Np3S5 (Pnma): theory against experiment

### Volume
| source | value | notes |
|---|---|---|
| DFT-r2SCAN | 22.45 Å³/atom | calculated |
| measured | 21.89 Å³/atom | 100 K, diffraction |